Al₄In (I4/mmm); PET-OMat-S (machine-learned potential); volume: 18.7 Å³/atom
TaC (F-43m); MACE-MPA-0 (machine-learned potential); volume: 13.8 Å³/atom; vs expt.: TaC (Fm-3m): volume 11.04 Å³/atom (diffraction)